formula & space group & system & theory & remark & result & lab value \\
\hline
C$_{4}$H$_{7}$I$_{2}$NS$_{2}$ & Cc & under an applied pressure of 2.5 GPa & HSE06+D3(BJ) & - & mean atomic volume 12.7 Å³/atom & C4H7I2NS2 (Cc) at ambient pressure: volume 15.58 Å³/atom (293 K, diffraction) \\
TiTaFeCo & F-43m & - & PBEsol+DMFT & - & long-time d-shell moment in the paramagnet (maximum over sites) 0.660 μ_B; maximum equal-time d-shell moment 1.784 μ_B; ratio of the quasiparticle effective mass to the band mass 1.878 & - \\
TaNbAu$_{6}$Zn$_{4}$ & P4/mmm & under an applied pressure of 5 GPa & r²SCAN & - & volume strain ε$_{V}$ -2.978 % & - \\
InAl$_{2}$P$_{2}$Sb & Cm & - & HSE06 & without LO-TO splitting & top zone-centre optical mode 439 cm⁻¹ & - \\
Ag2Al2STe3 & Pc & P1 order with 42% unlike pairs & vdW-DF3-opt1 & doubtful: it includes the strain energy of another functional's geometry & energy difference ΔE with respect to the C2 ordered configuration 8.740 meV per atom & - \\
tetragonal Pt6FeCr & P4/mmm, tetragonal & - & PET-OMat-S (machine-learned potential) & - & single-crystal elastic constant C44 109.3 GPa; polycrystalline Poisson's ratio ν (Hill average) 0.297; longitudinal sound velocity v$_{l}$ (polycrystalline) 4.005 km/s; v$_{t}$ (polycrystal) 2.153 km/s; Debye characteristic temperature from elastic data 290.9 K & - \\
HfZr7B4N4 & Cm & - & HSE06 & - & calculated band-gap energy 0.00 eV & - \\
TiIrSi & Pnma & under an applied pressure of 10 GPa & r²SCAN & - & DOS within ~0.4 eV of E$_{F}$ 0.587 states/eV per atom & - \\
Rh$_{3}$Al$_{3}$Si & R$\bar{3}$m & - & PET-OMat-S (machine-learned potential) & without LO-TO splitting & top zone-centre optical mode 372 cm⁻¹ & - \\
Fe$_{5}$CoPd$_{6}$ & Immm & - & r²SCAN & - & net magnetization 1.66 μB/atom & - \\
Pt$_{5}$Cu$_{3}$ & R$\bar{3}$m & - & r²SCAN & doubtful & DOS within ~0.2 eV of E$_{F}$ 0.582 states/eV per atom & - \\
Pb$_{2}$Cd$_{2}$SnSe$_{5}$ & P$\bar{1}$ & under an applied pressure of 4 GPa & revTPSS & - & directionally averaged hole effective mass (harmonic mean) 0.335 m0 & - \\
Nb2CuAl3 & R-3m & - & HSE06 & - & single-crystal elastic constant C44 123.2 GPa; polycrystalline Poisson's ratio ν (Hill average) 0.190; longitudinal sound velocity v$_{l}$ (polycrystalline) 7.357 km/s; v$_{t}$ (polycrystal) 4.550 km/s; Debye characteristic temperature from elastic data 605.0 K & - \\
Cu$_{2}$TiTe$_{3}$ & P2$_{1}$/m & - & HSE06+D3(BJ) & doubtful: the gap is so narrow that the bands may be inverted & directionally averaged hole effective mass (harmonic mean) 0.222 m0 & - \\
AuAlO2 & I-42d & - & N12 & - & ΔH$_{f}$ -1.57 eV per atom & - \\
CsK$_{2}$OCl & P4/mbm & - & MACE-MPA-0 (machine-learned potential) & - & ΔH$_{f}$ -1.45 eV per atom & - \\
Sc$_{3}$AsSeS & Imm2 & (001) plane strained biaxially by -1.5% & PBEsol & - & DOS within ~0.2 eV of E$_{F}$ 0.429 states/eV per atom; ΔE vs. the undeformed cell 5.067 meV per atom; average in-plane normal stress (+ tensile, − compressive) -2.990 GPa & - \\
Rh2Ni3 & I4/mmm & - & r2SCAN+SOC & - & calculated band-gap energy 0.00 eV & - \\
YFeC$_{2}$ & P4/nmm & - & PBEsol+DMFT & - & long-time d-shell moment in the paramagnet (maximum over sites) 0.602 μ_B; maximum equal-time d-shell moment 1.845 μ_B; ratio of the quasiparticle effective mass to the band mass 1.653 & - \\
Hf$_{2}$Sn & I4/mmm & (001) plane strained biaxially by +1.5% & WC & - & mean magnitude of the group velocity on the Fermi surface 3.351 10⁵ m/s & - \\
C$_{10}$H$_{6}$Cl$_{2}$N$_{2}$S$_{2}$ & P$\bar{1}$ & under an applied pressure of 1 GPa & r²SCAN & - & electron effective mass m* 0.96 m0 & - \\
TmMn$_{2}$Ge$_{2}$ & I4/mmm & - & r²SCAN & - & net magnetization 1.83 μB/atom & - \\
C$_{6}$H$_{2}$F$_{4}$O$_{2}$ & P2$_{1}$/c & (010) plane strained biaxially by +2% & rVV10 & - & electron effective mass m* 0.62 m0 & - \\
Ba$_{2}$IrRhTa$_{2}$F$_{2}$ & P$\bar{4}$m2 & - & r²SCAN & - & ΔH$_{f}$ -1.32 eV per atom & - \\